First-principles data

DFT-r2SCAN predicts that MnFeSi2 (space group #4) has a volume of 11.3 Å³ per atom.
DFT (LDA) gives TaFeP (space group Pnma) an energy of formation of -0.99 eV per atom.
r2SCAN+D4 predicts that VOF3 (space group #44) has a volume of 12.6 Å³ per atom. Measurements on VOF3 (P21/c) find a volume of 13.02 Å³/atom (183 K, diffraction).
DFT-r2SCAN gives Sc4Hf3Os5 (space group #156) a calculated band gap of 0.00 eV.
r2SCAN+U gives CoF4 (space group #13) a net moment of 0.00 μB per atom.
DFT-PBE predicts that Cr3O5 (space group C2/c) has a net moment of 0.00 μB per atom.
DFT-r2SCAN gives Mn2PI (space group #164) a calculated band gap of 0.57 eV.
DFT-r2SCAN gives EuTa4C3N2 (space group R-3m) a volume of 11.8 Å³ per atom.
r2SCAN fit to orders gives CaVHO2 (space group #140) a magnon bandwidth by the fit to orders of 206 meV, a Curie-Weiss temperature by the fit to orders of -605 K and a magnon speed by the fit to orders of 74.6 km/s.
DFT-r2SCAN predicts that YCuPb (space group #186) has a shear modulus of 51 GPa and a Young's modulus of 125 GPa.
the RPA on the volume (on PBEsol's orbitals) predicts that cubic Na3SbSe4 (space group #217) has a volume by the RPA of 25.69 Å³ per atom. Experiment gives it a volume of 26.38 Å³/atom (diffraction).
r2SCAN+U gives NiPdF4 (space group #109) an energy of formation of -1.84 eV per atom.
DFT-r2SCAN predicts that NdHo3S6 (space group #11) has a density of 5.90 g/cm³ and an energy above competing phases of -10 meV/atom.
DFT-HSE06 gives SrGaGeH (space group P3m1) a calculated band gap of 1.04 eV.
r2SCAN+U predicts that Co4Fe5Ge3O16 (space group #8) has an energy of formation of -1.64 eV per atom.
r2SCAN+U predicts that NiSb2Si2O10 (space group #2) (remark: the magnetic order is undecided) has a largest atomic moment of 1.71 μB, a magnetisation of 0.00 T and a lead of parallel spins over the best other order of 0.0 meV per magnetic atom.
DFT-r2SCAN predicts that Th3NpO8 (space group #166) has a volume of 14.3 Å³ per atom.
DFT-r2SCAN gives AlTiSe3 (space group #62) a volume of 24.8 Å³ per atom.
DFT-r2SCAN predicts that Ni4CuAl3 (space group R-3m) has an energy of formation of -0.52 eV per atom.
DFT-r2SCAN predicts that Co2Al2Si (space group #164) has an energy of formation of -0.45 eV per atom.
DFT-HSE06 gives TlCoCl3 (space group #62) a largest atomic moment of 2.73 μB and a magnetisation of 0.29 T.
DFT-PBE gives Zr2CuZn3 (space group P6/mmm) an energy of formation of -0.25 eV per atom.
DFT-PBE predicts that LuPd2Ga (space group #225) has a volume of 17.6 Å³ per atom.
DFT-r2SCAN gives Cu7Mn2O8 (space group P-1) a net moment of 0.00 μB per atom.